Calculated properties

SrTiO3 [Cm], substitutional vanadium on the Ti site, under +0.75% of biaxial strain in the (11-20) plane, 25% V | SCAN | net spin moment of the cell: 1 μB | largest spin moment on one atom: 0.919 μB
Li2O [R-3m], Cd substituting for Li, under +1.6% of biaxial strain in the (111) plane, 1 in 16 | PBEsol+D3(BJ) (remark: doubtful: it includes the strain energy of another functional's geometry) | substitution energy: 5.16 eV
Pb2SSe (1 0 0) [P4/nmm], 6.4 Å film | HSE06@PBE | electron affinity: 3.77 eV
InGa4As5 [I-4] | SevenNet-0 (machine-learned potential) | bulk modulus: 53 GPa
hexagonal perovskite RbNiCl3 | DFT-PBEsol | electron effective mass: 2.72 m_e
SiGe [Iba2] | DFT-PBEsol | volume: 19.4 Å³/atom
NaAgTiWO6 [R3] | LDA+U | elastic constant C11: 301.8 GPa | elastic constant C12: 144.7 GPa | elastic constant C13: 131.1 GPa | elastic constant C33: 275.1 GPa | elastic constant C44: -22.22 GPa | highest zone-centre vibration of the computed cell: 923.0 cm⁻¹
ZnCdTe2 [I-42d] | PBE0@PBE | computed smallest direct gap: 2.432 eV
HfZr2Si3O12 [P2] | revPBE (remark: doubtful: it includes the strain energy of another functional's geometry) | energy of mixing from HfSiO4 and ZrSiO4 in the P2 structure: -0.938 meV/atom
Na3Ag2Cl5 [Immm], neutral Ag vacancy, 30-atom cell, from the pure elements | DFT-r2SCAN | formation energy: 1.00 eV
MnBi2Te4 [R-3m] | DFT (LDA) | largest spin moment on one atom: 4.410 μB [measured: ordered moment = 4.04 μB (for Mn, 10 K, neutron powder diffraction)]
AlB2N3 (1 0 0) [Imm2], 5.5 Å film | DFT (LDA) | electron affinity: 3.51 eV
Ba2LaNbO6 (0 1 0) [C2/m], 9.1 Å film | PET-OMAD-S (machine-learned potential) | surface energy: 0.95 J/m2
NbWSe4 [P-3m1], substitutional Cl on the Se site (site 4 of 4), 1 in 24 | GFN1-xTB (tight binding) | density of states within about 0.4 eV of the Fermi level: 0.512 states/eV per atom
WTiC2 (11-20) [R-3m], 7.6 Å film | DFT-PBE | work function: 4.13 eV
AlGa2As3 [Imm2], substitutional Fe on the Ga site, 1 in 10 | DFT-PBE | lattice constant a: 4.054 Å | lattice constant b: 12.16 Å | lattice constant c: 5.729 Å | mean distance from the doped site to its 4 nearest neighbours: 2.428 Å | change in volume per atom: -0.383 %
Ag6InSn [Pmm2], substitutional Hg on the In site, 1 in 4 | DFT-PBE | lattice constant a: 3.060 Å | lattice constant b: 9.608 Å | lattice constant c: 5.368 Å | mean distance from the doped site to its 12 nearest neighbours: 3.065 Å | change in volume per atom: -0.461 %
AlN [F-43m], (110) surface, 6.2 Å film | PBEsol+D3(BJ) (remark: doubtful: it includes the strain energy of another functional's geometry) | surface energy: 2.82 J/m2
Pt2Ga3 [P-3m1], neutral Ga vacancy (6-fold site), 30-atom cell, Pt-rich | DFT-r2SCAN (remark: doubtful) | formation energy: -0.02 eV
HfMoSi (0 0 1) [Pnma], 16.3 Å film | DFT-PBEsol | surface energy: 2.66 J/m2
TlSe-type TlInTe2 (1 0 0), 12.6 Å film | DFT-PBEsol | surface energy: 0.20 J/m2
SrCeO3 [P3m1], neutral Sr vacancy, 45-atom cell, from the pure elements | DFT-r2SCAN (remark: doubtful: it includes the strain energy of another functional's geometry) | formation energy: 9.62 eV
TiPt3SSe7 [Pm], substitutional Br on the Se site (site 6 of 7), 14.3% Br | r²SCAN+D3(BJ) | lattice constant a: 6.195 Å | lattice constant b: 3.688 Å | mean distance from the doped site to its 3 nearest neighbours: 2.749 Å | change in volume per atom: 0.753 %
Ru2GaP (1 0 0) [P21], 14.3 Å film | DFT-PBE | surface energy: 1.90 J/m2
GeBiSbSe4 [R3m], nanosheet, 1 layer | PW91 (remark: doubtful: the gap is so narrow that the bands may be crossed or inverted) | computed band gap: 0.08 eV
NbWS4 [Cm], sheet, 2 layers | PBE+D3(BJ) | work function: 5.91 eV
Cu3Au-type VPt3 (1 1 1), 9.0 Å film | DFT-r2SCAN (remark: doubtful: it includes the strain energy of another functional's geometry) | surface energy: 1.94 J/m2
Sb2Se3, neutral Sb vacancy (3-fold site) in a sheet, 30-atom cell | DFT-PBE | height between the outermost atoms: 6.007 Å | mean outward shift of the defect site's first shell of neighbours: 0.226 Å | largest shift of a host atom: 0.342 Å
Ni2Cu3 (1 0 0) [C2/m], 7.2 Å film | DFT (LDA) (remark: doubtful) | work function: 4.85 eV
AgIn (1 0 0) [C2/m], 12.2 Å film | vdW-DF-C09 (remark: doubtful) | density of states within about 0.2 eV of the Fermi level: 0.324 states/eV per atom
MoAl5 [R-3c] | DFT-PBE | density of states within about 0.4 eV of the Fermi level: 0.257 states/eV per atom
HfTiGe2Si2 [F222] | DFT-PBE | density of states within about 0.4 eV of the Fermi level: 0.333 states/eV per atom